Computed values

- beta-GeS2 (P21/c), on the r2SCAN+rVV10 structure: HSE calculated band gap 3.49 eV; vs expt.: GeS2 (phase not stated): band gap 3.4 eV
- BaMnO3 (P63mc): BEEF-vdW spin moment of Mn 2.32 μB; vs expt.: BaMnO3 (hexagonal, P63/mmc): ordered moment 3 μB (for Mn, 1.8 K)
- monoclinic cobalt diphosphide (P21/c), r2SCAN-optimized structure: an optimally tuned hybrid calculated band gap 0.70 eV; vs expt.: band gap 0.34 eV (powder, temperature dependence of resistivity)
- B2 ScRu: vdW-DF-cx energy of formation -0.52 eV/atom; vs expt.: formation enthalpy -89 kJ/mol (give or take 0.023, by direct synthesis calorimetry)
- cubic Cu3CdTi4O12 (Im-3): B3LYP (remark: in its own antiferromagnetic order) net moment 0.00 μB/atom
- orthorhombic LaGaO3 (Pnma): vdW-DF3-opt2, under hydrostatic pressure bulk modulus 165 GPa; vs expt.: bulk modulus 165 GPa (second-order Birch-Murnaghan fit to published V-P data)
- CdO (Fm-3m): r²SCAN energy of formation -1.26 eV/atom; vs expt.: formation enthalpy -61 kcal/mol (NaCl structure)
- pyrochlore yttrium dititanate (Fd-3m): LAK energy of formation -3.66 eV/atom; vs expt.: formation enthalpy -3874 kJ/mol, or -3.65 eV/atom (298 K)
- rhombohedral sodium metaborate (R-3c): DFT-LDA lattice constant a 11.720 Å, lattice constant c 6.144 Å; vs expt.: a = 11.925, c = 6.439 Å (X-ray diffraction)
- cubic zinc potassium cyanide (Fd-3m): rVV10 bulk modulus 21 GPa
- titanium aluminium carbide 312 MAX phase: HSE06+D3 lattice constant a 3.016 Å, lattice constant c 18.243 Å; vs expt.: a = 3.06, c = 18.66 Å (powder, X-ray diffraction)
- tetragonal BaMn2P2 (I4/mmm): HSEsol volume 21.3 Å³/atom; vs expt.: volume 21.29 Å³/atom (diffraction)